crystal  symmetry  case  method  calculated band gap Eg [eV]  expt.
AgCuAl2  P4mm  -3% uniaxial strain along [100]  PBE  0.00  -
half-Heusler TaFeSb  -  -  HSE03  1.44  band gap 0.53 eV (room-temperature FTIR reflectance)
ordered Mg0.5Zn0.5O  R3m  -1.6% (0001) biaxial strain  PBE  1.65  Mg0.5Zn0.5O (alloy): band gap 4.5 eV (film, metastable solid solution)
Ru2PtNiSi4  Pm  constrained to the Ru2PtNiGe4 lattice  PBEsol  0.00  -
rutile SnO2  -  starting from orthorhombic Pnnm  HSE06  2.03  band gap 3.59 eV (rutile, direct forbidden)
Zn4P2S  P4/mmm  -  PBE  0.00  -
rock-salt LiI  -  pressurized to 1 GPa  HSE06  5.25  LiI (Fm-3m) at ambient pressure: band gap 5.9 eV
Sn2GeSiO8  Pmmm  +3% shear strain between [010] and [100]  PBE0  3.69  -